At the r2SCAN+rVV10 level, Lu2CTe in P-3m1 shows an E_form of -0.94 eV atom⁻¹.
At the r2SCAN+rVV10 level, RhOF₃ in P4₂/mnm, #136 shows an E_form of -1.27 eV atom⁻¹.
According to r2SCAN+rVV10, Gd₂OSe₂ in Pnma, #62 has an E_form of -2.77 eV atom⁻¹.
At the r²SCAN level, Na₄NiPdP₄ in C2/m, #12 shows an E_form of -0.54 eV atom⁻¹.
According to r²SCAN, LiBi₃O₄F₂ in Cm, #8 (spin-unpolarized) has an E_form of -1.79 eV atom⁻¹.
According to r2SCAN+rVV10, Ba₃InN in Pm3̄m, #221 has an E_form of -0.55 eV atom⁻¹.
At the HSE06 level, LiMnP in P4/nmm shows an E_form of -0.78 eV atom⁻¹.
At the r2SCAN+U level, LiNi2AlO4 in Cmmm shows an E_form of -2.13 eV atom⁻¹.
At the r²SCAN level, HfNbBe2B2 in P63/mmc shows an E_form of -0.68 eV atom⁻¹.
According to r2SCAN+rVV10, Cs3AcBr6 in R-3c has an E_form of -2.16 eV atom⁻¹.
According to r2SCAN+rVV10, CsGeIBr₂ in P4bm, #100 has an E_form of -1.12 eV atom⁻¹.
According to r2SCAN+U, BaLaBiNiO₆ in I4̄, #82 has an E_form of -2.24 eV atom⁻¹.
At the HSE06 level, ε-dithulium trisulfide shows an E_form of -2.29 eV atom⁻¹.
According to r²SCAN, Zr3Rh in Cmcm has an E_form of -0.45 eV atom⁻¹.
In experiments on TiO2 (I41/amd), the formation enthalpy is -938.7 kJ/mol (298 K, NIST-JANAF thermochemical tables). According to r2SCAN+U, anatase (titanium(IV) oxide) has an E_form of -3.30 eV atom⁻¹.
At the r2SCAN+U+rVV10 level, sodium tetrachloroferrate(III) in P2₁/c, #14 shows an E_form of -1.36 eV atom⁻¹.
At the r²SCAN level, KScBr₄ in I4₁/a, #88 shows an E_form of -1.92 eV atom⁻¹.
According to r2SCAN+U, CsFeO₂ in P2₁2₁2₁, #19 has an E_form of -1.78 eV atom⁻¹.
At the r2SCAN+rVV10 level, HgZnS2 in I-42d shows an E_form of -0.58 eV atom⁻¹.
According to HSE06, Li₅MgSnBi in Pmm2, #25 has an E_form of -0.49 eV atom⁻¹.
At the r2SCAN+U level, Ca₅FeCr₂O₈ in Pmmm, #47 shows an E_form of -2.69 eV atom⁻¹.
At the r²SCAN level, Cs₂AcSe₂ in R3̄m, #166 shows an E_form of -1.66 eV atom⁻¹.
At the HSE06 level, BaAlGeH in P3m1, #156 shows an E_form of -0.60 eV atom⁻¹.
At the r²SCAN level, K₃RhO₄ in I4̄2m, #121 shows an E_form of -1.19 eV atom⁻¹.